Simulation summary

1. V<sub>6</sub>BaO<sub>11</sub> [No. 194]: r2SCAN+D3 local spin moment on V 1.36 Bohr magnetons
2. Mn4Nb2O9 [P-3c1]: B3LYP calculated minimum vertical gap between the valence and conduction bands 3.85 eV
3. zinc blende InSb [No. 216]: r2SCANh (remark: without LO-TO splitting) highest-frequency Γ mode without LO–TO splitting 178 cm-1; vs measured: highest zone-centre phonon 184.8 cm⁻¹
4. CaB<sub>6</sub> [No. 221]: r2SCANh calculated minimum vertical gap between the valence and conduction bands 0.38 eV; vs measured: band gap 1.15 eV (cubic hexaboride, single crystal, ARPES combined with RIXS and x-ray absorption)
5. Co3Sn2S2 [R-3m]: r2SCAN+D4 local spin moment on Co 0.43 Bohr magnetons; vs measured: ordered moment 0.28 μB (for Co, roughly, at 8 K, by neutron diffraction, on co-aligned single crystals)
6. CdYb<sub>2</sub>S<sub>4</sub> [No. 227]: LDA local spin moment on Yb 0.33 Bohr magnetons
7. BaTm2CuO5 [Pnma]: revPBE V/N 13.9 Å3/atom; vs measured: volume 13.39 Å³/atom (diffraction)
8. 8H hexagonal perovskite Ta<sub>3</sub>Ba<sub>4</sub>LiO<sub>12</sub>: r2SCAN+rVV10 calculated minimum vertical gap between the valence and conduction bands 3.69 eV
9. beta-GeS2 [P21/c]: HSE06 ΔH<sub>f</sub> -0.40 eV/atom; vs measured: formation enthalpy -125 kJ/mol (at 298 K, by fluorine bomb calorimetry)
10. beta-NaFeO2-type GaLiSe<sub>2</sub>, single point on the r2SCAN geometry: QSGW with the vertex calculated minimum vertical gap between the valence and conduction bands 3.97 eV; vs measured: band gap 3.34 eV (single crystal, 298 K)
11. marshite (CuI): RPBE modulus of elasticity in shear (isotropic) 14.0 GPa, polycrystalline Young's modulus E 36.5 GPa, isotropic Poisson's ratio 0.303, stiffness matrix element C11 42.0 GPa, stiffness matrix element C12 25.4 GPa, stiffness matrix element C13 25.4 GPa; vs measured: C11 45.1 GPa (sphalerite), C12 30.7 GPa (sphalerite)
12. HoPO<sub>4</sub> [No. 141]: r2SCAN+D4 modulus of elasticity in shear (isotropic) 71.4 GPa, polycrystalline Young's modulus E 187 GPa, isotropic Poisson's ratio 0.309, stiffness matrix element C11 310 GPa, stiffness matrix element C12 33.3 GPa, stiffness matrix element C13 106 GPa; vs measured: Young's modulus 170 GPa (polycrystal, 98% dense), Poisson's ratio 0.299 (polycrystal, 98% dense)
13. wolframite-type WMgO<sub>4</sub>: HSEsol calculated minimum vertical gap between the valence and conduction bands 5.06 eV; vs measured: band gap 4.95 eV (77 K, excitation threshold of thermally stimulated luminescence)
14. YbCl<sub>2</sub> [No. 61]: PBE ΔH<sub>f</sub> -2.25 eV/atom; vs measured: formation enthalpy -799.1 kJ/mol (orthorhombic, 298 K)
15. marcasite-type RuAs<sub>2</sub> [No. 58], single point on the r2SCAN geometry: an optimally tuned hybrid with spin-orbit coupling calculated VBM–CBM gap 0.71 eV; vs measured: band gap 0.69 eV (powder, temperature-dependent resistivity)
16. VNa<sub>3</sub>B<sub>6</sub>O<sub>13</sub> [No. 19]: HSE06+D3 calculated minimum vertical gap between the valence and conduction bands 5.32 eV